Computed values

- Ga$_3$Sc$_2$AlP$_5$N (space group #157): MACE-MPA-0 (machine-learned potential) volume 20.6 Å³/atom
- ordered Cd$_{0.25}$Zn$_{0.75}$Se (space group #8): SevenNet-0 (machine-learned potential) volume 25.1 Å³/atom
- Si$_6$SnGe$_5$ (space group #157): SevenNet-l3i5 (machine-learned potential) volume 22.8 Å³/atom
- Ga$_2$AsN (space group #8): GGA-PBEsol volume 16.1 Å³/atom
- Al1 As6 Ga4 In1 (space group C222): GGA-PBE volume 24.6 Å³/atom
- Sr$_2$CaReS$_6$ (space group #87): PET-OMat-S (machine-learned potential) volume 23.8 Å³/atom
- CsCl-type SiCo: PET-OMat-S (machine-learned potential) volume 10.8 Å³/atom
- NaH (space group Fm-3m): GGA-PBE volume 14.2 Å³/atom [experiment: volume = 14.53 Å³/atom (diffraction)]
- YLuScAlO$_6$ (space group #146): MACE-MPA-0 (machine-learned potential) volume 12.1 Å³/atom
- Pb$_3$CdTe$_4$ (space group #12): GGA-PBEsol volume 31.7 Å³/atom
- Sr$_2$ZnS$_3$ (space group #62): PET-MAD-S 1.6+D3(BJ) (machine-learned potential) volume 23.2 Å³/atom
- Mn$_3$Co$_3$AsP$_2$ (space group #189): MACE-MPA-0 (machine-learned potential) volume 12.0 Å³/atom